First-principles data

PBE+SOC gives B2 AuZn (Pm-3m) (+1.6% biaxial strain in the (001) plane) an electronic density of states near the Fermi level (within about 0.2 eV) of 0.231 states/eV per atom and a ⟨v_F⟩ of 14.53 10⁵ m/s.
DFT (r2SCAN) gives V3HfCN3 (P4mm, No. 99) (on the lattice of Ti3HfCN3) (remark: doubtful) a magnetic moment per atom of 0.29 μB/atom.
DFT (PBE) gives zinc blende SiC (+2% uniaxial strain along [001], other dimensions held) (remark: doubtful) a hole effective mass (harmonic mean over directions) of 0.484 mₑ. Measurements on unstrained SiC (3C, F-43m) find a hole mass of 0.45 m_e.
DFT-LDA gives KO3Br (R3m, No. 160) (+2.4% biaxial strain in the (0001) plane) a hole effective mass (harmonic mean over directions) of 2.020 mₑ, an elastic strain energy of 3.175 meV/atom and an average in-plane stress (σ_xx + σ_yy)/2 (tensile > 0) of 1.335 GPa.
DFT (r2SCAN) predicts that tetragonal Pt2Si (at 3 GPa) has an electrical resistivity at 300 K of 4.1 μΩ-cm. In the lab, Pt2Si (I4/mmm) shows a resistivity of 35.2 μΩ cm (film, 295 K, four-point probe).
DFT (PBE) gives cubic TiC an elastic tensor component C44 of 166.6 GPa, a Poisson's ratio from the Hill-averaged bulk and shear moduli of 0.214, a polycrystalline P-wave velocity of 10.03 km s⁻¹, an isotropic aggregate V_S of 6.046 km s⁻¹ and a Debye temperature Θ_D from the average sound velocity of 918.1 K. Experimentally, it has a C44 of 180.9 GPa (single crystal, 298 K), a Poisson's ratio of 0.19 (bulk value), a longitudinal speed of sound of 10.12 km/s (ceramic, ultrasonic pulse-echo), a transverse speed of sound of 6.1 km/s (ceramic, 96% dense, pulse-echo ultrasonic) and a Debye temperature of 940 K (from elastic constants, per gram-atom of alloy).
PBE0@PBE gives NaNCO (R3m, No. 160) (+1.5% biaxial strain in the (0001) plane) a calculated E_g (direct) of 6.865 eV.
DFT (PBEsol) predicts that TiP-type ZrAs (P63/mmc, No. 194) (+1.2% biaxial strain in the (0001) plane) has a mean atomic volume of 20.1 Å^3/atom. Experimentally, unstrained ZrAs (P63/mmc) has a volume of 20.16 Å³/atom (diffraction).